PET-OMat-S (machine-learned potential) run on In2Ga5As2Sb5 (space group Cm), +1% biaxial strain in the (100) plane finished: volume = 30.3 Å³/atom
PET-OMat-S (machine-learned potential) run on Ga5AlP6 (space group P3m1), +0.5% biaxial strain in the (0001) plane finished: volume = 21.1 Å³/atom
PET-OMat-S (machine-learned potential) run on α-NbPd3, (100) biaxial strain, ε = +0.8% finished: volume = 15.7 Å³/atom; vs experimental value: unstrained NbPd3 (I4/mmm): volume = 15.01 Å³/atom (diffraction)
PBEsol run on NiPt (space group P-6m2) finished: volume = 13.1 Å³/atom
PBE+D3 run on zinc-blende silicon carbide, (001) biaxial strain, ε = -2% finished: volume = 10.2 Å³/atom; vs experimental value: unstrained SiC (F-43m): volume = 10.35 Å³/atom (diffraction)
r2SCAN run on scandium(III) oxide (space group C2/m), uniaxial strain ∥ [001]: -2.4% finished: volume = 12.0 Å³/atom; vs experimental value: unstrained Sc2O3 (Ia-3): volume = 11.92 Å³/atom (diffraction)
r²SCAN+D3(BJ) run on ordered WSe0.25S1.75 (space group Cm), (100) biaxial strain, ε = -3% finished: volume = 17.4 Å³/atom
r2SCAN run on Ba2O9SrTi3 (space group Pmm2), uniaxial strain ∥ [100]: -1% finished: volume = 12.6 Å³/atom
vdW-DF2 run on Rh2CdSn (space group Fm-3m), at 7.5 GPa finished: volume = 17.6 Å³/atom
GFN1-xTB (tight binding) run on Cu7Ni (space group Fm-3m) finished: volume = 13.6 Å³/atom
SevenNet-l3i5 (machine-learned potential) run on CN3Nb2Ta2 (space group P-6m2), (0001) biaxial strain, ε = +0.8% finished: volume = 11.2 Å³/atom
PBE run on PdPtSi2 (space group Pmn21), uniaxial strain ∥ [100]: -4.5% finished: volume = 15.1 Å³/atom